DFT results

L10 NiFe [P4/mmm]
functional: DFT (r2SCAN)
remark: metallic, and in good metals electrons carry most of the heat
electronic contribution to the thermal conductivity (WF law, PBEsol, 300 K): 270 W/m·K
ratio of bulk modulus to shear modulus: 2.35
speed of longitudinal sound waves: 6.00 km s⁻¹
transverse elastic wave velocity vt: 3.13 km s⁻¹
average speed of sound: 3.50 km s⁻¹
TD: 466 K
minimum phonon thermal conductivity: 1.4 W/m·K
experiment: NiFe (alloy, Fm-3m): Debye temperature = 419 K (from elastic constants, from low-temperature single-crystal elastic constants)

PtPdBa4Cl2 [P2/m]
functional: r2SCAN+rVV10
bare plasma frequency ωpl: 2.81 eV
rms band velocity at the Fermi level: 4.06 ×10⁵ m/s
product of resistivity and mean free path: 26.3 ×10⁻¹⁶ Ω m²
smallest intraband plasma frequency: 1.35 eV
maximum Drude plasma frequency: 3.33 eV
product of resistivity and electron mean free path along the most favourable axis: 19.1 ×10⁻¹⁶ Ω m²

Pd2RhMg6 [P-3m1]
functional: DFT (r2SCAN)
mean Bader charge on magnesium atoms: 1.46 e
mean Bader charge on rhodium atoms: -2.22 e
mean Bader charge on palladium atoms: -3.28 e

Cr2Cu3CaSb2O12 [Pn-3]
functional: r2SCAN+U
highest pure quadrupole resonance frequency of antimony: 6.19 MHz
principal EFG component Vzz at the O site: -8.43 ×10²¹ V/m²
EFG asymmetry (O): 0.89
size of the O NMR quadrupolar coupling CQ: 5.22 MHz
highest pure quadrupole resonance frequency of oxygen: 1.41 MHz

Sr3H5Br [Cmcm]
functional: DFT (r2SCAN)
cell volume per atom: 17.3 Å^3/atom

Ag5ZrMg4 [P4/mmm]
functional: DFT (r2SCAN)
magnetic moment on the zirconium atom: 0.48 μB

Pt6Rh5Mn [Immm]
functional: DFT (r2SCAN)
product of resistivity and electron mean free path along the least favourable axis: 13.7 ×10⁻¹⁶ Ω m²

PtCuAsS2 [Cmc2_1]
functional: DFT (r2SCAN)
second-order elastic constant C11: 190 GPa
second-order elastic constant C12: 100 GPa
second-order elastic constant C13: 62.1 GPa
second-order elastic constant C22: 183 GPa
second-order elastic constant C23: 63.6 GPa
second-order elastic constant C33: 250 GPa

Cu5Pt6Zr [Cmmm]
functional: DFT (r2SCAN)
Fermi-level density of states g(EF) in the presence of SOC: 0.38 per eV per atom
cohesive energy Ec including the spin-orbit interaction: 5.09 eV atom⁻¹

Ir5Al [Cmmm]
functional: DFT (r2SCAN)
average Bader volume per Ir atom: 16.1 Å³
average Bader volume per Al atom: 4.4 Å³

Bi3AlHf2 [P-4m2]
functional: DFT (r2SCAN)
density of states at the Fermi level: 0.40 per eV per atom

Cs2PdBrCl3 [Amm2]
functional: r2SCAN+rVV10 shifted to the HSE06 gap
direct absorption edge (α = 1 μm⁻¹): 4.13 eV
calculated absorption onset relative to the band gap: 1.04 eV
direct absorption edge (α = 10 μm⁻¹): 4.57 eV
coefficient of direct absorption for 589 nm light: 0.00 per μm
ideal solar cell efficiency for a 0.5 μm thick absorber with direct absorption only: 0.3 %